Computed values

formula & space group & system & functional & remark & result & observed \\
\hline
rock-salt yttrium bismuthide & - & interstitial He (He$_\text{i}$) & r²SCAN & in a cell of 16 atoms & binding energy E$_b$ of one inserted He atom -1.55 eV; relaxation volume of one He interstitial 9.1 Å^3 & - \\
Ca3NiPd & P21/m & - & r²SCAN & - & calculated VBM–CBM gap 0.0 eV & - \\
La$_4$ZrN$_4$ & C2/m, monoclinic & - & r²SCAN & the magnetic order is undecided & maximum local magnetic moment 0.06 Bohr magnetons; μ_0M_s 0.06 T; abs((N_↑ − N_↓)/(N_↑ + N_↓)) at E$_F$ 21 % & - \\
Y$_2$TeSe$_2$ & Immm, orthorhombic & - & r2SCAN+rVV10 & - & shear modulus of elasticity 24 GPa; Young's modulus 61 GPa & - \\
AgCuCdSiS4 & I-4 & - & HSE06 with spin-orbit coupling & - & offset of the lowest direct bandgap above the fundamental bandgap (HSE06 hybrid functional with spin–orbit interaction) 0.00 eV; E$_g$(HSE06) − E$_g$(HSE06+SOC) 0.02 eV & - \\
OsCd$_3$In$_8$Sn$_4$As$_{16}$ & I$\bar{4}$m2, tetragonal & (103) surface & r2SCAN+rVV10 & - & surface energy per unit area 0.7 J/m² & - \\
CsDyZnO$_3$ & Cmcm, orthorhombic & - & HSE06 & 4f levels left out & calculated VBM–CBM gap 4.5 eV & - \\
Bi$_4$As$_2$S$_3$ & P$\bar{3}$m1, trigonal & - & HSE06 & - & calculated lowest direct bandgap 0.95 eV & - \\
Mo$_6$Fe$_3$NiN$_2$ & P2$_1$, monoclinic & (100) surface & PET-MAD, on structures that it relaxed and DFT didn't & on (100), N next to Fe and Mo, H to Fe & dissociation barrier of adsorbed NH$_3$ (MLIP, on MLIP-relaxed structures) 0.35 eV; E$_{TS}$ for NH$_3$ dissociation (relaxed and evaluated with an ML potential) -0.882 eV & - \\
Y3P2Te & P-3m1 & - & r²SCAN & - & shear modulus of elasticity 55 GPa; Young's modulus 135 GPa & - \\
RbSbSe$_2$ & C2/c, monoclinic & - & r2SCAN+rVV10 & - & crystallographic density D$_x$ 4.28 g/cm3; E$_{compound}$ − E$_{competing}$ phases 20 meV per atom; E$_{coh}$ 3.06 eV per atom & - \\
sodium lanthanum sulfate (NaLa(SO$_4$)$_2$) & P$\bar{1}$, triclinic & P replacing S (P$_\text{S}$) & the study of a defect (r2SCAN, against HSE06's band edges, with one trapped carrier's self-interaction removed) & - & ΔH$_f$ of the defect at E$_F$ = E$_{VBM}$ + E$_g$/2 in its most favorable growth limit -0.72 eV & - \\
La11ScIn8Ga12O48 & C2 & - & r2SCANh & - & formation energy per atom -2.7 eV per atom & - \\
La$_6$Ir$_3$Ag & P2$_1$/m, monoclinic & - & r²SCAN & - & shear modulus of elasticity 15 GPa; Young's modulus 40 GPa & - \\
LuPt$_2$Si & Pnma, orthorhombic & - & r²SCAN & - & formation energy per atom -1.2 eV per atom & - \\
Y3N2 & R-3m & - & r2SCAN+rVV10 & - & bulk elastic modulus 103 GPa & - \\
K2Ni(NO3)4 & Cc & - & r2SCAN+rVV10 & - & formation energy per atom -0.9 eV per atom & - \\
Th2Zn17-type Sm$_2$Fe$_{15}$Al$_2$ & - & - & r²SCAN & - & atomic volume 14 Å^3/atom & - \\
Pr$_2$Cu$_2$Cd & C2/m, monoclinic & - & r²SCAN & - & crystallographic density D$_x$ 7.39 g/cm3; E$_{compound}$ − E$_{competing}$ phases 3 meV per atom; D(E$_F$) 0.80 per eV per atom & - \\
Tl$_2$MoI$_6$ & R$\bar{3}$, rhombohedral & - & r2SCAN+rVV10 & - & atomic volume 38 Å^3/atom & - \\
K2NiF4-type strontium orthotitanate & - & - & r²SCAN & - & ε$_{elec}$ from r2SCAN 4.55 & electronic permittivity = 4.5 (powder, infrared reflectivity fit) \\
Mg$_2$Fe$_2$Ge$_2$N & C2/m, monoclinic & non-spin-polarized & r²SCAN & - & atomic volume 14 Å^3/atom & - \\
Rb$_4$CuSi$_2$O$_7$ & P$\bar{1}$, triclinic & - & r²SCAN & - & atomic volume 19 Å^3/atom & - \\
Ni$_2$HfSi & P6$_3$/mmc, hexagonal & - & PBEsol & - & formation energy per atom -0.8 eV per atom & - \\
Y$_4$AsTe$_3$ & Cmmm, orthorhombic & - & r²SCAN & - & atomic volume 28 Å^3/atom & - \\
KAgZrS3 & P21/m & - & r2SCAN+rVV10 & - & shear modulus of elasticity 16 GPa; Young's modulus 42 GPa & - \\
14H-SiC & P3m1 & - & HSE06 & - & calculated VBM–CBM gap 2.7 eV & SiC (α (hexagonal), P63mc): band gap = 3.0 eV \\
Ni$_7$PdSi$_8$ & P$\bar{1}$, triclinic & (001) surface, non-spin-polarized & PBEsol & - & work function Φ 4.8 eV & - \\
Co$_7$Ir & Fm$\bar{3}$m, cubic & - & r²SCAN & - & bulk elastic modulus 212 GPa & - \\
CaNi2O3(O2) & Pmmn & - & r²SCAN & - & formation energy per atom -1.4 eV per atom & - \\
Hg$_3$CdTe$_4$ & I$\bar{4}$2m, tetragonal & (110) surface & r2SCAN+rVV10 & - & surface energy per unit area 0.3 J/m² & - \\
GdGaAl & P$\bar{6}$m2, hexagonal & - & r²SCAN & - & shear modulus of elasticity 54 GPa; Young's modulus 129 GPa & - \\